Calculated properties

crystal & space group & case & experiment & theory & remark & atomic volume [Å^3/atom] \\
\hline
rhombohedral CrN2Nb & R-3m, no. 166 & pressure: 5 GPa & - & SevenNet-l3i5 (machine-learned potential) & - & 9 \\
rhombohedral AgAsClNi & R3m, no. 160 & pressure: 10 GPa & - & PET-OMAD-S (machine-learned potential) & - & 15 \\
cubic GaMo6P & Pm-3, no. 200 & - & - & PET-OMAD-S (machine-learned potential) & - & 14 \\
trigonal Ge2PbSi & P3m1, no. 156 & (11-20) biaxial strain, ε = -2% & - & GGA-PBEsol & - & 25 \\
hexagonal N3Nb2V & P-6m2, no. 187 & (0001) biaxial strain, ε = +3.6% & - & GGA-PBEsol & - & 11 \\
monoclinic BGa2InN4 & Cm, no. 8 & - & - & MACE-MPA-0 (machine-learned potential) & - & 11 \\
orthorhombic C3Nb2Ta & Immm, no. 71 & (001) biaxial strain, ε = +1% & - & GGA-PBEsol & - & 11 \\
rhombohedral LaFeO3 & R-3c & spins ferromagnetic & LaFeO3 (Pnma): volume = 12.11 Å³/atom (diffraction) & GGA-PBE & - & 12 \\
trigonal ErH6KZn & P3m1, no. 156 & - & - & r²SCAN & not the ground state & 10 \\
monoclinic CrO8V3 & C2/m, no. 12 & - & - & GGA-PBE & - & 10 \\
monoclinic CrMoSi2 & P2_1, no. 4 & (100) biaxial strain, ε = -1.6% & - & r²SCAN & - & 13 \\
monoclinic Cu3Ni2 & C2/m, no. 12 & (001) biaxial strain, ε = -3% & - & GGA-PBEsol & - & 11 \\
tetragonal Ge2LaPd2 & I4/mmm, no. 139 & - & - & GGA-PBE & - & 20 \\
cubic PdTe2 & Pa-3, no. 205 & pressure: 3 GPa & PdTe2 (P-3m1) at ambient pressure: volume = 23.90 Å³/atom (113 K, diffraction) & GGA-PBEsol & - & 23 \\
TiSiO4 & Cmmm & -2% biaxial strain in the (001) plane & - & r²SCAN & - & 9 \\
double perovskite Cs2AgInBr6 & Fm-3m & - & - & DFT-LDA & - & 31 \\
trigonal AlBN4Sc2 & P3m1, no. 156 & pressure: 8 GPa & - & GGA-PBEsol & - & 11 \\
rhombohedral Ga4SSe2Te & R3m, no. 160 & - & - & PET-OMAD-S+D3(BJ) (machine-learned potential) & - & 23 \\
orthorhombic O8SiSn3 & Pmmm, no. 47 & (010) biaxial strain, ε = +1% & - & rigid-ion Morse (force field) & - & 11 \\
2H-WSSe & P63mc & +1% biaxial strain in the (0001) plane & - & optB88-vdW & - & 20 \\
hexagonal Ag3Co & P-6m2, no. 187 & - & - & EAM (force field) & - & 16 \\
alpha-Hf & - & (10-10) biaxial strain, ε = -1.5% & unstrained Hf (P63/mmc): volume = 22.35 Å³/atom (diffraction) & r²SCAN & - & 22 \\
AlW3Mo4 & P2 & - & - & r²SCAN & - & 16 \\
rhombohedral C3Ge2Si4Zr & R3m, no. 160 & - & - & CHGNet 0.3.0 (machine-learned potential) & doubtful: it relaxed to a cell whose proportions differ from the given one's by over 8% & 14 \\
hexagonal Mg2Y & P6/mmm, no. 191 & - & Mg2Y (P63/mmc): volume = 25.47 Å³/atom (diffraction) & GGA-PBEsol & - & 25 \\
TlTaS3 & Pnma & - & volume = 22.97 Å³/atom (diffraction) & GGA-PBE & - & 24 \\
tetragonal BaCaO6Sn2 & P4/mmm, no. 123 & - & - & MACE-MPA-0 (machine-learned potential) & - & 14 \\
hexagonal Cu3Sb4V2 & P6_3/mmc, no. 194 & - & - & RPBE & - & 20 \\
MgCuZn & Imma & -1.6% biaxial strain in the (001) plane & - & PET-MAD-S 1.6 (machine-learned potential) & - & 14 \\
Y2Sc2GaN5 & C2/m & - & - & GGA-PBEsol & - & 12 \\
trigonal C2Ge2Si3Sn & P3m1, no. 156 & - & - & GGA-PBE & - & 16 \\
tetragonal F5Nb & I4/m, no. 87 & - & F5Nb (C2/m): volume = 14.72 Å³/atom (diffraction) & CHGNet 0.3.0+D3(BJ) (machine-learned potential) & - & 14 \\